- monoclinic cobalt(II) pyroarsenate (Cm): r2SCAN+U max. atomic-sphere spin moment m_s 2.61 Bohr magnetons, ΔE (lowest non-altermagnetic order minus lowest altermagnetic order) -1.6 meV per magnetic atom
- KPdCmO3 (C2/m): r²SCAN max. atomic-sphere spin moment m_s 6.35 Bohr magnetons
- tetragonal Zn2Au3Ti (P4/mmm): r²SCAN max. atomic-sphere spin moment m_s 0.79 Bohr magnetons
- tetragonal AgCaF4 (I4_1/a): r²SCAN max. atomic-sphere spin moment m_s 0.56 Bohr magnetons
- orthorhombic CuHPO3·2H2O (P2_12_12_1): r²SCAN max. atomic-sphere spin moment m_s 0.73 Bohr magnetons, avg. spin splitting (VBM − 1 eV to VBM) 0.012 eV, avg. spin splitting (CBM to CBM + 1 eV) 0.002 eV, ΔE (lowest non-altermagnetic order minus lowest altermagnetic order) 1.9 meV per magnetic atom
- orthorhombic Al2Co2Y5 (Pbam): r²SCAN max. atomic-sphere spin moment m_s 1.09 Bohr magnetons, ΔE (lowest non-altermagnetic order minus lowest altermagnetic order) -14 meV per magnetic atom
- orthorhombic NiCo3La4 (Pmm2): r²SCAN max. atomic-sphere spin moment m_s 1.53 Bohr magnetons
- rhombohedral SnCrS3 (R-3): r2SCAN+rVV10 max. atomic-sphere spin moment m_s 2.75 Bohr magnetons
- tetragonal niobium(IV) fluoride (I4/mmm): r2SCAN+rVV10 max. atomic-sphere spin moment m_s 0.41 Bohr magnetons
- tetragonal Al8Mn4Sc (I4/mmm): r²SCAN max. atomic-sphere spin moment m_s 2.60 Bohr magnetons, ΔE (lowest non-altermagnetic order minus lowest altermagnetic order) -79 meV per magnetic atom
- monoclinic Cr16SiC4 (C2/m): r²SCAN max. atomic-sphere spin moment m_s 2.78 Bohr magnetons
- Sc2FeGa3 (P63/mmc): r²SCAN max. atomic-sphere spin moment m_s 2.54 Bohr magnetons, ΔE (lowest non-altermagnetic order minus lowest altermagnetic order) -19 meV per magnetic atom
- monoclinic VFrP2S7 (C2): r2SCAN+rVV10 max. atomic-sphere spin moment m_s 1.69 Bohr magnetons
- cubic uranium trialuminide (Pm-3m): r²SCAN max. atomic-sphere spin moment m_s 2.31 Bohr magnetons
- α-copper divanadate: r²SCAN max. atomic-sphere spin moment m_s 0.65 Bohr magnetons, avg. spin splitting (VBM − 1 eV to VBM) 0.015 eV, avg. spin splitting (CBM to CBM + 1 eV) 0.009 eV, ΔE (lowest non-altermagnetic order minus lowest altermagnetic order) 2.2 meV per magnetic atom [lab value: ordered moment 0.84 μB (for Cu, 5 K, neutron powder diffraction)]
- monoclinic V2FeAg3O8 (C2/c): r2SCAN+U max. atomic-sphere spin moment m_s 4.00 Bohr magnetons, ΔE (lowest non-altermagnetic order minus lowest altermagnetic order) -2.8 meV per magnetic atom
- trigonal CrHgSbCl6 (P312): r2SCAN+U+rVV10 max. atomic-sphere spin moment m_s 2.74 Bohr magnetons
- cubic Al4Co4Y3 (I-43m): r²SCAN max. atomic-sphere spin moment m_s 0.91 Bohr magnetons
- trigonal FeNiNaF6 (P-31c): r2SCAN+U max. atomic-sphere spin moment m_s 4.10 Bohr magnetons
- hexagonal Ga2FeY6 (P-62m): r²SCAN max. atomic-sphere spin moment m_s 2.66 Bohr magnetons
- Zn2TaMoO6 (P21/m): r2SCAN+U max. atomic-sphere spin moment m_s 1.73 Bohr magnetons, ΔE (lowest non-altermagnetic order minus lowest altermagnetic order) -2.1 meV per magnetic atom
- tetragonal CuPt9Co2 (P4/mmm): r²SCAN max. atomic-sphere spin moment m_s 2.33 Bohr magnetons
- Ni2Pt9Au (P4/mmm): r²SCAN max. atomic-sphere spin moment m_s 1.10 Bohr magnetons
- tetragonal Mn3P (I-4): r²SCAN max. atomic-sphere spin moment m_s 3.41 Bohr magnetons, ΔE (lowest non-altermagnetic order minus lowest altermagnetic order) -18 meV per magnetic atom
- NaCuRhF6 (P42nm): r2SCAN+U max. atomic-sphere spin moment m_s 0.81 Bohr magnetons, ΔE (lowest non-altermagnetic order minus lowest altermagnetic order) -0.8 meV per magnetic atom
- tetragonal RhCoTi6 (I4/mmm): r²SCAN max. atomic-sphere spin moment m_s 1.42 Bohr magnetons
- MoSi2-type Al2Fe: r²SCAN max. atomic-sphere spin moment m_s 0.91 Bohr magnetons
- Hf11Co4Al9 (Cmmm): r²SCAN max. atomic-sphere spin moment m_s 0.86 Bohr magnetons, avg. spin splitting (VBM − 1 eV to VBM) 0.027 eV, avg. spin splitting (CBM to CBM + 1 eV) 0.033 eV, ΔE (lowest non-altermagnetic order minus lowest altermagnetic order) 2.4 meV per magnetic atom
- monoclinic Ir4RhMn (C2/m): r²SCAN max. atomic-sphere spin moment m_s 3.52 Bohr magnetons
- hexagonal Co3VSc2 (P6_3/mmc): r²SCAN max. atomic-sphere spin moment m_s 0.38 Bohr magnetons
- orthorhombic CoMnP2 (Pmc2_1): r²SCAN max. atomic-sphere spin moment m_s 1.79 Bohr magnetons, ΔE (lowest non-altermagnetic order minus lowest altermagnetic order) -114 meV per magnetic atom
- orthorhombic NaCmSiO4 (Pnma): r²SCAN max. atomic-sphere spin moment m_s 6.36 Bohr magnetons, ΔE (lowest non-altermagnetic order minus lowest altermagnetic order) 0.0 meV per magnetic atom